First-principles data

When Sn5GeSi4 [Imm2] is calculated with LDA, the volume is 26.4 Å³ per atom.
When ordered Nb0.5Ta0.5VSi2 [Pmmm, no. 47] (at p = 8 GPa) is calculated with PBEsol, the volume is 13.5 Å³ per atom.
We ran rigid-ion Morse (force field) on MgZnO2 [P3m1] (P3m1 order with 33% unlike pairs) and found that its volume is 11.8 Å³ per atom.
When Al3As2In3PSb3 [Cm, no. 8] (at p = 0.5 GPa) is calculated with PBEsol, the volume is 27.6 Å³ per atom.
When Cl2KTl [P-3m1, no. 164] is calculated with LDA, the volume is 29.0 Å³ per atom.
We ran PET-OMat-S (machine-learned potential) on B2 PtTi and found that its volume is 16.0 Å³ per atom. Experimentally, PtTi (Pm-3m) has a volume of 16.26 Å³/atom (diffraction).
We ran PBEsol on InNbS4 [Cmmm, no. 65] (at p = 6 GPa) and found that its volume is 20.7 Å³ per atom.
We ran PET-OMat-S (machine-learned potential) on orthorhombic lanthanum dititanate [Cmc21, no. 36] ((001) in-plane biaxial strain of -2.25%) and found that its volume is 12.9 Å³ per atom. Experiment gives unstrained La2Ti2O7 (P21) a volume of 12.65 Å³/atom (diffraction).
When WS3 [P6/mmm] (at 4 GPa) is calculated with PET-OMat-S (machine-learned potential), the volume is 26.3 Å³ per atom.
When L10 AgAu is calculated with PBE, the volume is 17.8 Å³ per atom.
We ran rev-vdW-DF2 on MoSSe [P3m1] and found that its volume is 18.9 Å³ per atom.
When A-type yttrium oxide ((11-20) in-plane biaxial strain of +1%) is calculated with PBE, the volume is 13.8 Å³ per atom. In the lab, unstrained Y2O3 (Ia-3) shows a volume of 14.90 Å³/atom (295 K, diffraction).